Calculations on Be3Mn [Pm-3m] with LDA yield a N(E) within ~0.2 eV of E_F of 0.557 states/eV per atom, a Fermi-surface average of v_F of 2.670 10⁵ m/s, a spin polarisation near the Fermi level of 59.44 % and a maximum spin magnetic moment on a single atom of 0.818 μB.

With r2SCAN, we obtain for the tetragonal LaCuSbO (101) surface [P4/nmm, No. 129] (slab thickness = 7.6 Å) (remark: doubtful: it includes the strain energy of another functional's geometry) a surface energy of 0.74 J/m^2.

Calculations on a neutral O monovacancy (V_O) (14-fold site) in cubic In6PtGe2O9 [Fm-3m, No. 225] (simulation box of 36 atoms) with PBE yield an average outward displacement of the defect's nearest neighbors of 0.005 Å and a largest displacement of a host atom of 0.068 Å.

Calculations on neutral antisite Si on the Ge sublattice (Si_Ge) in hexagonal ordered Ge1.5Si1.5N4 [P-6, No. 174] (28 atoms per supercell, pure elements as reference) with PBE (remark: doubtful: it includes the strain energy of another functional's geometry) yield an E_f of -2.59 eV.

With PBEsol, we obtain for a neutral Si interstitial in IrAgSi2 [Pmn21] (32-atom cell) a N(E) within ~0.4 eV of E_F of 0.295 states/eV per atom.

With PBEsol, we obtain for the NiAs-type chromium monoantimonide (11-20) surface (slab thickness = 7.9 Å) a N(E) within ~0.2 eV of E_F of 0.613 states/eV per atom, a spin polarisation near the Fermi level of 50.07 % and a maximum spin magnetic moment on a single atom of 3.242 μB.

With r2SCAN, we obtain for the monoclinic KO3Cl (010) surface (slab thickness = 11.2 Å) a mean nearest-neighbor separation of 1.735 Å, a distance between the top and bottom atomic planes of the slab of 10.57 Å and a minimum nearest-neighbour distance of 1.477 Å.

Calculations on a neutral Cu interstitial defect (Cu_i) in monoclinic ordered Ge0.3Si0.7 [Cm, No. 8] (simulation box of 30 atoms) with LDA yield a largest displacement of a host atom of 0.074 Å.

With PBE+D3(BJ), we obtain for tetragonal arsenic(V) fluoride [I4/m, No. 87] a theoretical band gap of 3.68 eV.

With PBEsol, we obtain for the (100) surface of TaNbP2 [Imm2] (10.0 Å film) a work function Φ of 4.13 eV.

With HSE06, we obtain for the (11-20) surface of MgS2 [R-3m] (9.8 Å film) an ionization potential (IP) of 5.63 eV.

Calculations on Zn3AlGaO6 [Pm] with PBE yield a calculated density of 5.227 g/cc, a mean nearest-neighbor separation of 1.957 Å, a unit-cell edge length a of 5.532 Å, a length of lattice vector b of 3.189 Å, a cell length c of 14.13 Å and a β (conventional cell) of 97.49 °.

With PBE, we obtain for wurtzite SiGe [P63mc] a cell volume per atom of 21.9 Å³ per atom.

Calculations on Ga substituting for Sn in SnSi7 [R3] (1 in 4) with PBE yield a unit-cell edge length a of 9.687 Å, a cell length c of 5.796 Å, a mean distance between the dopant and its 4 nearest neighbours of 2.464 Å and a relative change in mean atomic volume of -1.417 %.

With LDA, we obtain for an O atom occupying a Cl lattice site (O_Cl) in CsCl-type muriate of potash (on 1 of 16 sublattice sites) (remark: doubtful: differences from other cells or methods may come from unequal k-meshes, smearings or other settings) a maximum spin magnetic moment on a single atom of 0.985 μB.

With PBEsol, we obtain for tetragonal GeCSi6 [P-42m, No. 111] an enthalpy of mixing ΔH_mix from the P-4m2 end members GeSi3 and CSi3 of 57.99 meV per atom.

Calculations on the (010) surface of Cd3ZnSe2Te2 [Cm] (6.6 Å film) with HSE06@PBE yield a theoretical band gap of 2.18 eV.

With PBEsol, we obtain for rhombohedral Nb2CN [R-3m, No. 166] a N(E) within ~0.4 eV of E_F of 0.332 states/eV per atom.

Calculations on the (100) surface of PbGeSSe [Pmn21] (6.1 Å film) with LDA yield an ionization potential (IP) of 4.83 eV.

With LDA, we obtain for a neutral S-on-Se antisite in Mo2S3Se [P3m1] (24-atom cell, from the pure elements) (remark: doubtful: it includes the strain energy of another functional's geometry) an E_f of -0.68 eV.

With PBE, we obtain for a Ge atom occupying a Ga lattice site (Ge_Ga) (next to 3 As and 1 Sb) in trigonal In2GaSbAs2 [P3m1, No. 156] (on 1 of 6 sublattice sites) (remark: doubtful) a net spin magnetization integrated over the cell of 0.096 μB and a maximum spin magnetic moment on a single atom of 0.011 μB.

With PBEsol, we obtain for HfVSi [P4/nmm] a N(E) within ~0.4 eV of E_F of 0.473 states/eV per atom.

Calculations on orthorhombic ordered Mg0.75Zn0.25F2 [Immm, No. 71] with SevenNet-l3i5+D3(BJ) (machine-learned potential) yield a bulk modulus B of 96 GPa.

With optB88-vdW, we obtain for the (10-10) surface of PtSb2 [P-3m1] (10.4 Å film) a work function Φ of 4.63 eV.

Calculations on the ilmenite lithium metaniobate (0001) surface (slab thickness = 4.7 Å) with optB88-vdW yield an electron affinity χ of 2.90 eV. Experimentally, LiNbO3 (R3c) has an electron affinity of 1.5 eV.

With LDA, we obtain for monoclinic Ga3Te2Se [C2/m, No. 12] a theoretical lowest direct bandgap of 0.740 eV. In the lab, Ga3Te2Se (alloy, C2/m) shows a band gap of 1.78 eV (nanostructure, room-temperature photoluminescence).

With LDA, we obtain for the (11-20) surface of GaAlP2 [P3m1] (11.5 Å film) a surface energy of 0.95 J/m^2.

Calculations on a Na atom occupying a Zr lattice site (Na_Zr) (site 3 of 3) in orthorhombic Hf3Zr2Sn intermetallic [Pmm2, No. 25] (on 1 of 8 sublattice sites) with r2SCAN+SOC yield a N(E) within ~0.4 eV of E_F of 0.848 states/eV per atom.

With PET-MAD-S 1.6+D3(BJ) (machine-learned potential), we obtain for 2H beta-gallium monoselenide a heat of formation of -0.69 eV per atom. Experimentally, GaSe (P-6m2) has a formation enthalpy of -159 kJ/mol, or -0.824 eV/atom (298 K).

Calculations on a 2D sheet of monoclinic ordered Sn0.5Ge0.5F2 [P2_1, No. 4] (1L) with rVV10 yield a cleavage energy E_cl of 0.46 J/m^2.

Calculations on the WZ aluminium arsenide (10-10) surface (slab thickness = 14.0 Å) with HSE06@PBE yield a theoretical band gap of 2.17 eV. Experiment gives bulk AlAs (zincblende, F-43m) a band gap of 2.15 eV (300 K, indirect).

With PET-OMAD-S (machine-learned potential), we obtain for hexagonal In2Bi intermetallic [P6_3/mmc, No. 194] a cell volume per atom of 27.9 Å³ per atom.